Compound & Symmetry & Functional & Polycrystalline longitudinal sound velocity [km s⁻¹] & Polycrystalline shear wave velocity [km s⁻¹] & Θ$_D$ (elastic) [K] & measured \\
\hline
Mo & - & PET-OMat-S (machine-learned potential) & 6.243 & 3.305 & 438.4 & longitudinal speed of sound = 6250 m/s, or 6.25 km/s (298 K), transverse speed of sound = 3.35 km/s (polycrystal, 295 K), Debye temperature = 460 K (calorimetric, natural isotopic composition) \\
rock-salt PbSe & Fm$\bar{3}$m, cubic & DFT-LDA & 3.430 & 1.932 & 212.2 & longitudinal speed of sound = 3220 m/s (NaCl type), transverse speed of sound = 1760 m/s (NaCl type), Debye temperature = 153 K (rock salt, ceramic, calorimetric, low-temperature heat capacity) \\